trigonal Se [P3221], neutral Se vacancy, 27-atom cell, from the pure elements by LDA (remark: doubtful: it includes the strain energy of another functional's geometry) → formation energy 1.46 eV
Ni2AlAs (010) [#31], thickness t = 10.8 Å by LDA → density of states at the Fermi level 0.521 states/eV per atom
tetragonal magnesium dihydride (001), thickness t = 12.0 Å by r2SCAN → calculated band gap 3.99 eV
hexagonal tantalum heminitride [#162] by RPBE (remark: doubtful: it includes the strain energy of another functional's geometry) → formation energy -0.77 eV per atom [experimental value: formation enthalpy = -270.7 kJ/mol, or -0.9352 eV/atom (298.15 K, combustion bomb calorimetry)]
L21 AuAgZn2 (110), thickness t = 4.4 Å by r2SCAN+rVV10 → work function 4.50 eV
TaAl [#166] by EAM (force field) (remark: doubtful: it relaxed to a cell whose proportions differ from the given one's by over 8%) → volume 17.6 Å³ per atom
TaMo (010) [#65], thickness t = 11.6 Å by PBE → density of states within about 0.2 eV of the Fermi level 0.836 states/eV per atom
GaAl2As3 (010) [#44], thickness t = 18.1 Å by PBE → calculated band gap 0.93 eV
TiTaNb2N4 [P3m1] by r2SCAN+SOC → density of states within about 0.4 eV of the Fermi level 0.292 states/eV per atom
WGeSi [C2/m], (100) surface, 12.4 Å film by PBEsol → surface energy 2.19 J/m²
TiPtSe2Te2 [#8], two-dimensional structure, 1L by rev-vdW-DF2 → formation energy -0.56 eV per atom
HfZrSeS3O2, point defect As(O) (next to 1 S) in a sheet, with 12.5% arsenic and -2% equibiaxial strain in the sheet plane by PBE (remark: doubtful: the moment doesn't fit the electron count, so bands are partly filled on this k-mesh) → calculated widest gap near the Fermi level 0.820 eV, calculated gap between filled and empty levels 0.000 eV
β-aluminum trifluoride, point defect Ge(Al) (site 1 of 2), sublattice concentration 1/6 by PBEsol → net spin moment of the cell 1 μB, largest spin moment on one atom 0.329 μB
ThGeSe [#139] by PBEsol (remark: doubtful) → density of states within about 0.4 eV of the Fermi level 0.224 states/eV per atom
Cd7S5Te2 [#160], point defect V(S) (q = 0) (site 2 of 5), 42 atoms per supercell, pure elements as reference by PBE+D3(BJ) (remark: doubtful: it includes the strain energy of another functional's geometry) → formation energy 2.07 eV
Ge2SiC (11-20) [#156], thickness t = 5.3 Å by PET-OMat-S (machine-learned potential) → surface energy 0.82 J/m²
sodium iodide [#225], point defect V(I) (q = 0), Na-rich limit, 32-atom supercell by SevenNet-l3i5 (machine-learned potential) → formation energy -1.00 eV
ZrSnS4 [#10] by PBE+D3(BJ) → volume 22.3 Å³ per atom
trigonal indium sulphide [#164] by LDA (VWN) → calculated band gap 0.32 eV [experimental value: In2S3 (γ, P-3m1): optical gap = 1.88 eV (300 K, As-doped, absorption)]
3R-molybdenum(IV) selenide [#160], two-dimensional structure, 1L by LDA → calculated smallest direct gap 1.558 eV [experimental value: bulk MoSe2 (2H, P63/mmc): smallest direct gap = 1.6 eV]
rock-salt lutetium monoselenide (110) [#225], thickness t = 4.0 Å by PET-OMat-S (machine-learned potential) → surface energy 0.74 J/m²
Ga3PAsSb [P3m1], Si substituting for Ga (next to 1 As and 3 P), 1 in 12 by revPBE (remark: doubtful) → net spin moment of the cell 0.333 μB, largest spin moment on one atom 0.038 μB
Bi2CoAlO6 [#25] by LDA (remark: not the ground state) → largest spin moment on one atom 2.859 μB
MnFeSSe [#25] by HSEsol → calculated band gap 0.00 eV
monoclinic gallia (100), thickness t = 18.2 Å by PBE → surface energy 0.46 J/m²
B27 titanium monosilicide by r2SCAN → formation energy -0.80 eV per atom [experimental value: formation enthalpy = -143 kJ/mol, or -0.741 eV/atom (mass spectrometry)]
SnOS [#198], point defect F(O), sublattice concentration 1/16 by TPSS (remark: doubtful: it includes the strain energy of another functional's geometry) → substitution energy -0.76 eV
PtPdSi [#38], point defect Pd(Pt) (q = 0) (4-fold site), supercell size: 36 atoms by r2SCAN+rVV10 → density of states within about 0.4 eV of the Fermi level 0.193 states/eV per atom
chalcopyrite copper indium disulfide [#122] by r2SCAN → formation energy -0.65 eV per atom [experimental value: formation enthalpy = -222 kJ/mol (give or take 0.034, from 902 to 1,110 K, by Knudsen-cell mass spectrometry)]
CdHgTe2 (11-20) [#160], thickness t = 6.9 Å by WC → electron affinity 3.91 eV
Hf2Ta3C5 (010) [#71], thickness t = 4.5 Å by PBEsol → mean distance to the nearest neighbour 2.180 Å, distance between the film's outermost nuclei 2.397 Å, shortest distance between two atoms 2.135 Å
CrOCl [Pmmn] by rev-vdW-DF2 → net magnetic moment 1.00 μB per atom